Computed values

SnGeO4 (space group No. 65), (001) biaxial strain, ε = +0.5% by PBE0@PBE → calculated lowest direct bandgap 3.432 eV
SnGe3SSe3 (space group No. 6), at 1 GPa by HSE06 → calculated lowest direct bandgap 1.343 eV
Al4TeSe2S (space group P3m1) by HSE06@PBE → calculated lowest direct bandgap 2.054 eV
NbAlO4 (space group No. 115) by GW (G₀W₀@PBE) → calculated lowest direct bandgap 3.474 eV
GeSiC2 (space group P-6m2), at 4 GPa by GFN1-xTB (tight binding) (remark: doubtful: it relaxed to a cell whose proportions differ from the given one's by over 8%) → calculated lowest direct bandgap 2.142 eV
CdTe, uniaxial strain ε = -0.5% along [111] by GW (G₀W₀@PBE) → calculated lowest direct bandgap 1.445 eV [lab value: unstrained CdTe (sphalerite, F-43m): band gap 1.5 eV (at Γ)]
NbLaBa2Se6 (space group No. 12) by PBE0@PBE → calculated lowest direct bandgap 2.081 eV
ScAlO3 (space group No. 156) by HSE06 → calculated lowest direct bandgap 5.255 eV
ReVSe2S2, ultrathin sheet, uniaxially strained in-plane by +1%, normal to a shortest lattice vector, remaining dimensions unchanged by PBE → calculated lowest direct bandgap 1.157 eV
BiLi5O (space group No. 216), at 2 GPa by HSE06@PBE → calculated lowest direct bandgap 0.966 eV
ScAlN2 (space group P4/mmm), +2% biaxial strain in the (001) plane, other dimensions held by WC → calculated lowest direct bandgap 0.698 eV
Cs4P3Cl3 (space group No. 8) by LAK → calculated lowest direct bandgap 0.843 eV
cubic AlLaO3 (space group No. 221), (111) biaxial strain, ε = -1% by GW (G₀W₀@PBE) → calculated lowest direct bandgap 4.936 eV [lab value: unstrained AlLaO3 (R-3c): band gap 5.6 eV (single crystal, optical measurement)]
Y2GeSiO7 (space group No. 8) by HSE06@PBE → calculated lowest direct bandgap 6.159 eV
InGa3Al2N6 (space group P3m1) by PBE → calculated lowest direct bandgap 1.050 eV
Al4P3Sb (space group No. 8), under +3.6% shear between [010] and [001] by HSE06@PBE → calculated lowest direct bandgap 1.369 eV
Bi2SrO6 (space group No. 162), uniaxial strain ε = -3% along [0001] by BLYP → calculated lowest direct bandgap 0.580 eV
In2Ga2SSe3 (space group P3m1), -3% uniaxial strain along [11-20], other dimensions held by PBEsol+D3 → calculated lowest direct bandgap 0.619 eV
GeC5Si2 (space group No. 8) by r2SCAN → calculated lowest direct bandgap 2.045 eV
HfGe (space group No. 216) by GW (G₀W₀@PBE) → calculated lowest direct bandgap 0.427 eV
SnO2 (space group P42/nmc), on the lattice of ZrO2 by HSE06 → calculated lowest direct bandgap 2.655 eV [lab value: unstrained SnO2 (P42/mnm): band gap 3.6 eV (0 K)]
nitratine (NaNO3) (space group R-3c) by HSE06@PBE → calculated lowest direct bandgap 5.398 eV
hexagonal La2O3, at 3 GPa by PBE → calculated lowest direct bandgap 3.977 eV [lab value: La2O3 (C-form, Ia-3): optical gap 5.6 eV (film, onset of strong absorption, UV absorption edge)]
Sn2SbS2Br3 (space group No. 36), in the unit cell of Sn2SbS2I3 by LDA → calculated lowest direct bandgap 0.649 eV